Calculated properties

Calculations on Fe4CoNi15 (space group P4/mmm, No. 123) with PBEsol yield a c13 of 179.0 GPa, a c33 of 317.4 GPa, a c44 of 147.8 GPa, a max. atomic spin moment ms of 2.870 μB, a VRH Poisson's ratio of 0.292 and a longitudinal sound velocity vl (polycrystalline) of 6.395 km s⁻¹.

Calculations on BaLiSeF (space group P4/nmm, No. 129) with PET-MAD-S 1.6 (machine-learned potential) yield a mean atomic volume of 22 Å3/atom.

With Hartree-Fock, we obtain for C24H18N6 (space group P-1, No. 2) (-1.2% equibiaxial strain in (010)) a calculated band gap Eg of 5.4 eV.

With WC, we obtain for AlAuF6 (space group R-3, No. 148) (remark: doubtful: it includes the strain energy of another functional's geometry) a ΔEf of -2.0 eV atom⁻¹.

With mBJ, we obtain for CsFeO6I (space group P312) (at 5 GPa) a max. atomic spin moment ms of 1.652 μB and a median photon energy of the optical transitions of 7.045 eV.

Calculations on Ti2CoAl5 (space group C2/m, No. 12) with PBEsol (remark: without LO-TO splitting) yield an ω_max(Γ) of 414 cm-1.

Calculations on Ba3Ge2Si2 (space group Immm) with PBEsol yield a mean atomic volume of 28 Å3/atom.

With PBEsol, we obtain for Ti4Pd3Au (space group Pm) (on the lattice of Zr4Pd3Au) a D(E) averaged from about 0.2 eV below to about 0.2 eV above EF of 1.330 states/eV per atom.

Calculations on WHfS2Te2 (space group P-3m1, No. 164) with LDA yield a D(E) averaged from about 0.4 eV below to about 0.4 eV above EF of 0.470 states/eV per atom.

With r2SCAN, we obtain for PtRhCo8 (space group P4/m) (+3% biaxial strain in the (001) plane, other dimensions held) (remark: doubtful) an E_strained − E_unstrained of 23.92 meV/atom.

With PET-MAD-S 1.6+D3(BJ) (machine-learned potential), we obtain for CO2 (space group Pbcn, No. 60) (-2.25% equibiaxial strain in (100)) (remark: without LO-TO splitting) an ω_max(Γ) of 2326 cm-1. As measured, CO2 (alpha-CO2 (cubic), Pa-3) has a highest zone-centre phonon of 2344 cm⁻¹ (film, 65 K, infrared transmission spectroscopy).

Calculations on Ga6As3P2Sb (space group Cm) (+3% uniaxial strain along [001]) with r2SCAN+D3(BJ) (remark: doubtful) yield a n at 589 nm of 4.040 and an optical constant k at λ = 589 nm of 1.373.

Calculations on Pd6NiGa (space group P4/mmm, No. 123) with LDA (VWN) yield a D(E) averaged from about 0.2 eV below to about 0.2 eV above EF of 1.511 states/eV per atom.

Calculations on HfTiO4 (space group P-421m) (-0.8% biaxial strain in the (001) plane) with WC yield a calculated Eg^dir of 2.493 eV.

Calculations on Co2P2O7 (space group C2/m) (spins parallel) with PBEsol yield a net spin moment of 0.5 μB/atom.

Calculations on Y3ScO6 (space group R-3) (at 4 GPa) with PET-OMat-S (machine-learned potential) yield a mean atomic volume of 14 Å3/atom.

With PBEsol, we obtain for Mg3ZnPb2S4Se2 (space group P1, No. 1) a harmonic mean of the directional hole effective masses of 1.068 m_0.

Calculations on FeCo3Ni4 (space group Immm, No. 71) (+1.6% equibiaxial strain in (100)) with PBEsol yield a mean atomic volume of 11 Å3/atom.

With GLLB-SC, we obtain for AlGa3O6 (space group R3, No. 146) (+1% equibiaxial strain in (0001)) a harmonic mean of the directional hole effective masses of 1.795 m_0.

Calculations on Ca2AuO2Cl (space group R-3m, No. 166) (+2% biaxial strain parallel to (0001), zero out-of-plane strain) with r2SCAN yield an E_strained − E_unstrained of 7.113 meV/atom and a mean in-plane stress σ∥ (positive = tensile) of 2.892 GPa.

Calculations on HfZrSn2S8 (space group P2/m) with HSE06+D3 yield a calculated Eg^dir of 1.686 eV.

With WC, we obtain for TiIrCo4 (space group F-43m) (+2.4% uniaxial strain along [001]) a D(E) averaged from about 0.2 eV below to about 0.2 eV above EF of 1.234 states/eV per atom, a spin polarization near EF of -57.78 % and a max. atomic spin moment ms of 1.490 μB.

With LDA+U, we obtain for Mg2Mn2S3Te (space group Cm, No. 8) (120° spin-spiral state) a calculated band gap Eg of 1.0 eV.

Calculations on Ge4Sn2Te3Se3 (space group C2/m, No. 12) with r2SCAN yield a volumetric mass density of 5.862 g cm⁻³, a mean distance to the closest neighbouring atom of 2.768 Å, a length of lattice vector a of 21.99 Å, a b-axis lattice constant of 4.192 Å, a unit cell dimension c of 7.416 Å and a cell angle beta (conventional cell) of 107.9 degrees.